Computed values

Calculations on dizinc pyrophosphate (Zn2P2O7) in P2_1/c with r2SCAN yield a volume of 11 Å³ per atom. Experimentally, Zn2P2O7 (C2/c) has a volume of 10.96 Å³/atom (diffraction).

With r2SCAN, we obtain for tantalum orthoborate (TaBO4) in I4_1/amd a volume of 9 Å³ per atom. In experiments on it, the volume is 8.82 Å³/atom (diffraction).

With r²SCAN+rVV10, we obtain for cubic barium difluoride in Fm-3m a volume of 20 Å³ per atom. When BaF2 (Fm-3m) is measured, the volume is 19.86 Å³/atom (diffraction).

Calculations on B3 C4 Ce4 in P2/m with r²SCAN+rVV10 yield a volume of 14 Å³ per atom.

With LDA, we obtain for Bi2 Er2 Ni1 in P-4m2 a volume of 24 Å³ per atom.

Calculations on As1 Pd1 Sr1 in P6_3/mmc with r²SCAN+rVV10 yield a volume of 23 Å³ per atom.

With r²SCAN+rVV10, we obtain for aluminium antimonate (AlSbO4) in Cmmm a volume of 10 Å³ per atom.

With r²SCAN+rVV10, we obtain for TlScTe2 in P-3m1 a volume of 32 Å³ per atom.